First-principles data

compound & symmetry & case & method & remark & result & expt. \\
\hline
Tb9CoNi4Ge8 & Immm, orthorhombic & - & PBE & - & atomic volume 19.8 A^3/atom & - \\
D0a AlCu$_{3}$ & - & biaxially strained by +1% in the (010) plane, cell otherwise fixed & PBE & - & mean nearest-neighbour (NN) spacing 2.598 Å; shortest Al–X distance (X in the first shell) 2.602 Å; distance from aluminum to the furthest atom in its first coordination sphere 2.643 Å & - \\
ScAlN2 & P3m1 & -3.6% uniaxial strain along [11-20], other dimensions held & PBEsol & - & minimum optical phonon frequency ω$_{min}$ at the Γ point (imaginary modes negative) 194.4 cm^-1; average high-frequency dielectric constant 5.923; isotropically averaged refractive index n(λ → ∞) 2.434 & - \\
Sc2InGaO6 & R3 & +4.5% shear strain between [0001] and [11-20] & PBEsol & - & mean nearest-neighbour (NN) spacing 2.007 Å; shortest O–X distance (X in the first shell) 1.936 Å; distance from oxygen to the furthest atom in its first coordination sphere 2.291 Å & - \\
MoNb$_{2}$TiN$_{4}$ & P$\bar{3}$m1 & (0001) plane strained biaxially by -1.5% & PBE & - & mean density of states in a window of roughly ±0.2 eV centred on E$_{F}$ 0.373 states/eV per atom & - \\
Zn$_{3}$Be$_{2}$S$_{4}$Se & R3m & - & r2SCAN & without LO-TO splitting & highest Γ-point phonon frequency 625 cm^-1 & - \\
Eu3FeO & Pm-3m & -2% biaxial strain in the (110) plane & PBEsol & - & net magnetic moment μ 4.72 Bohr magnetons per atom & - \\
CoNi2Si6 & Immm & - & PBEsol & - & a 3.779 Å; b lattice parameter 5.349 Å; cell length c 11.32 Å; volumetric mass density 5.005 g/cm³; mean nearest-neighbour (NN) spacing 2.302 Å; shortest Co–X distance (X in the first shell) 2.294 Å & - \\
BNbC2 & P3m1 & - & PET-OMat-S (machine-learned potential) & - & atomic volume 10.4 A^3/atom & - \\
stannite-type HgCu$_{2}$GeS$_{4}$ & - & under uniaxial strain of +0.75% in the [110] direction & r2SCAN & - & average transverse strain -0.241 % & - \\
TaTi$_{2}$Hf$_{2}$N$_{5}$ & R3m & - & LDA & - & enthalpy of formation -2.23 eV atom⁻¹ & - \\
In2GaAlO6 & #8 & +1% biaxial strain parallel to (001) & LAK & - & CBM effective mass 0.26 m0 & - \\
Au$_{5}$HCl$_{4}$ & I4/mmm & - & rVV10 & - & calculated band gap 0.00 eV & - \\
14H-silicon carbide & P3m1 & under 2.5 GPa & PBEsol & - & a 3.067 Å; cell length c 35.11 Å; volumetric mass density 3.258 g/cm³; mean nearest-neighbour (NN) spacing 1.878 Å; shortest C–X distance (X in the first shell) 1.877 Å; distance from carbon to the furthest atom in its first coordination sphere 1.886 Å & SiC (2H wurtzite, P63mc) at ambient pressure: density 3.2 g/cm³ (single crystal, X-ray density, X-ray diffraction); SiC (P3m1) at ambient pressure: a = 3.08, c = 35.277 Å (diffraction) \\
TiTaSi2 & Pm & at 2.5 GPa & PBE & - & mean density of states in a window of roughly ±0.4 eV centred on E$_{F}$ 0.531 states/eV per atom & - \\
ordered Ga$_{0.2}$Al$_{0.8}$As & Imm2 & - & PBE & - & CBM effective mass 0.09 m0 & - \\